Computed values

Task: estimate the MEAM (force field) result for L10 iron platinum in P4/mmm, no. 123 (under 8 GPa pressure).
Answer: cell volume per atom 13 Å^3/atom
When FePt (P4/mmm) at ambient pressure is measured, the volume is 13.80 Å³/atom (diffraction).

Task: estimate the SevenNet-l3i5 (machine-learned potential) result for CrMoNb2N4 in P-6m2, no. 187 (remark: without LO-TO splitting).
Answer: highest phonon wavenumber at q = 0 (without LO–TO splitting) 630 1/cm

Task: estimate the DFT-LDA result for a 2D sheet of Sc2Sb2STe5 (remark: doubtful).
Answer: conduction band minimum below the vacuum level 4.4 eV

Task: estimate the GGA-PBEsol result for CoCuBr2I2 in P1, no. 1.
Answer: net spin moment 0.0 μB per atom

Q: What does PET-MAD-S 1.6 (machine-learned potential) give for Ga3PdPt2LaCa2 in Amm2, no. 38 (under 3 GPa pressure)?
A: The cell volume per atom is 20 Å^3/atom.

Task: estimate the r2SCAN meta-GGA result for Mg5PbSe4Te2 in P3m1, no. 156.
Answer: cell volume per atom 31 Å^3/atom

Q: What does r2SCAN meta-GGA give for In2Ag3 in P-3m1, no. 164?
A: The electronic DOS in a window of about ±0.2 eV centered on the Fermi energy is 0.252 states/eV per atom.

Q: What does HSE06 hybrid DFT give for InCs2H5 in P4/mmm, no. 123 ([110] axis strained uniaxially by +1%)?
A: The cell volume per atom is 22 Å^3/atom.

Task: estimate the HSE06 hybrid DFT result for Ti6O in P-31m.
Answer: calculated bandgap energy 0.0 eV

Task: estimate the HSE06+D3(BJ) result for C6Cl4S4 in P21/c, no. 14.
Answer: calculated minimum direct band gap 2.037 eV and harmonic average of the effective mass of holes over crystal directions 2.757 m0

Task: estimate the r2SCAN+D3(BJ) result for germanium(IV) bromide in I-42m, no. 121 (under 1.5 GPa pressure) (remark: doubtful).
Answer: harmonic average of the effective mass of holes over crystal directions 1.570 m0

Q: What does HSE06 hybrid DFT give for NiCa2N2 in I4/mmm, no. 139 ([001]–[110] shear strain: +2.4%)?
A: The maximum spin magnetic moment on a single atom is 1.248 μ_B, the elastic strain energy is 1.003 meV per atom and the σ_shear is 0.868 GPa.